At the HSEsol level, hexagonal CrFeB4 in P6/mmm (remark: doubtful: it relaxed to a cell whose proportions differ from the given one's by over 8%) shows a volume per atom of 7.9 A^3/atom.
According to EAM (force field), PdPt6Ni5 in Immm has a volume per atom of 13.0 A^3/atom.
At the PET-OMAD-S (machine-learned potential) level, ZrIr2Au in P4/mmm (-2% uniaxial strain along [001]) shows a volume per atom of 15.7 A^3/atom.
According to GFN1-xTB (tight binding), Bi4Te4SeS in P2/m (-2.25% uniaxial strain along [010]) has a volume per atom of 27.7 A^3/atom.
According to DFT-PBEsol, MgHgSi2As4 in C2 has a volume per atom of 23.6 A^3/atom.
According to DFT-PBEsol, rhombohedral CsRbSn2O3 in R-3m has a volume per atom of 24.5 A^3/atom.
According to PET-OMat-S (machine-learned potential), rhombohedral CaCu4As2 in R-3m has a volume per atom of 16.2 A^3/atom.
According to PET-OMAD-S (machine-learned potential), orthorhombic Hf3Ta3Si4 in Amm2 has a volume per atom of 16.4 A^3/atom.
According to DFT-r2SCAN, rhombohedral PtP in R-3m (-3% biaxial strain in the (0001) plane) has a volume per atom of 17.4 A^3/atom.
According to DFT-HSE06, tetragonal Y2Sn in P4/nmm has a volume per atom of 29.2 A^3/atom.
According to DFT-r2SCAN, AgBGe4N4 in P-43m has a volume per atom of 30.4 A^3/atom.
According to MACE-MPA-0 (machine-learned potential), chalcostibite CuSbS2 (at 3 GPa) has a volume per atom of 20.3 A^3/atom. As measured, CuSbS2 (Pnma) at ambient pressure has a volume of 20.70 Å³/atom (diffraction).
At the DFT-r2SCAN level, orthorhombic Rb2WClI2Br3 in Fmm2 shows a volume per atom of 35.0 A^3/atom.
At the BEEF-vdW level, hexagonal CaAuBi in P63/mmc (at 2 GPa) shows a volume per atom of 27.5 A^3/atom. As measured, CaAuBi (F-43m) at ambient pressure has a volume of 26.80 Å³/atom (diffraction).
At the DFT-PBEsol level, monoclinic ordered Mg0.5Zn0.5O in Cm shows a volume per atom of 11.9 A^3/atom.
According to DFT-HSE06, orthorhombic Y4PtGa3 in Imm2 (at 0.5 GPa) has a volume per atom of 23.4 A^3/atom.
According to r2SCAN+D3(BJ), orthorhombic C13H9NSe in P212121 (at 2 GPa) has a volume per atom of 9.3 A^3/atom. As measured, C13H9NSe (P212121) at ambient pressure has a volume of 10.91 Å³/atom (163 K, diffraction).
According to PET-OMat-S (machine-learned potential), orthorhombic PdGe3 in Pmmn (remark: doubtful: it relaxed to a cell whose proportions differ from the given one's by over 8%) has a volume per atom of 18.3 A^3/atom.
According to PET-MAD-S 1.6+D3(BJ) (machine-learned potential), tetragonal ordered Ba0.5Sr0.5Se0.75Te0.25 in I4/mmm (at 2 GPa) has a volume per atom of 33.4 A^3/atom.
At the PET-OMAD-S (machine-learned potential) level, θ-Al2O3 shows a volume per atom of 9.4 A^3/atom. As measured, it has a volume of 9.37 Å³/atom (diffraction).
According to DFT-r2SCAN, Ba2Zn2GeSn in P-6m2 (-3% uniaxial strain along [0001]) has a volume per atom of 29.3 A^3/atom.
According to DFT-r2SCAN, rhombohedral NaBiTi2O6 in R3 (-1.2% biaxial strain in the (0001) plane) has a volume per atom of 11.6 A^3/atom.
At the vdW-DF level, orthorhombic ordered Ba0.25Sr0.75O2 in Fmmm (-1% uniaxial strain along [001]) shows a volume per atom of 16.8 A^3/atom.
At the MACE-MPA-0 (machine-learned potential) level, InAl3BAs5 in R3m shows a volume per atom of 22.8 A^3/atom.
According to MACE-MPA-0 (machine-learned potential), rhombohedral Co4Fe in R-3m has a volume per atom of 11.2 A^3/atom.
At the BEEF-vdW level, TaNi6Cd in P4/mmm (-3% biaxial strain in the (001) plane) shows a volume per atom of 12.5 A^3/atom.
According to DFT-r2SCAN, tetragonal ordered SrZr0.75Hf0.25O3 in P4/mmm (at 2 GPa) has a volume per atom of 14.0 A^3/atom.
At the DFT-PBEsol level, orthorhombic PdSiTe in Pca21 shows a volume per atom of 19.6 A^3/atom.
According to DFT-r2SCAN, MgZn5O6 in C222 (+1.6% biaxial strain in the (010) plane) has a volume per atom of 11.9 A^3/atom.
According to EAM (force field), tetragonal Pd3Ag2 in P4/mmm (-1% biaxial strain in the (001) plane) has a volume per atom of 15.4 A^3/atom.
According to DFT-PBEsol, monoclinic ordered ScHf0.5Zr1.5Al3 in C2 (Imm2 order with 33% unlike pairs) (remark: doubtful: it relaxed to a cell whose proportions differ from the given one's by over 8%) has a volume per atom of 18.7 A^3/atom.
According to DFT-r2SCAN, ilmenite-type ZnSnO3 in R-3 (-0.5% uniaxial strain along [0001]) has a volume per atom of 11.4 A^3/atom.